DFT results

DFT (PBEsol) gives C1 In2 Sr4 (I4_1/amd) a volume per atom of 30.9 Å³/atom.
hybrid DFT (HSE06) predicts that ScPO4 (P6222) has a calculated minimum direct band gap of 6.868 eV.
DFT (PBEsol) gives Ba2 S3 Zn1 (Pnma) a calculated electronic band gap of 1.83 eV. Experiment gives it a band gap of 3.18 eV (powder, optical absorption spectrum).
DFT (r2SCAN) predicts that Pd1 Pt3 Si4 (P-1) (uniaxial strain ∥ [100]: -3%) has a maximum first-shell Pt–neighbour separation r_max of 2.967 Å and a strain averaged over the two transverse directions of 1.011 %.
BEEF-vdW predicts that As1 Sc4 Se3 (I4/mmm) has a volume per atom of 20.9 Å³/atom.
B1WC gives Al1 As6 In5 (P31m) a calculated electronic band gap of 0.81 eV.
MACE-MPA-0 (machine-learned potential) predicts that As1 O4 Sn1 (I-4m2) has a volume per atom of 13.4 Å³/atom.
DD-RSH-CAM gives C8H8N4O2 (P2_1/c) (at 1.5 GPa) a calculated electronic band gap of 7.28 eV.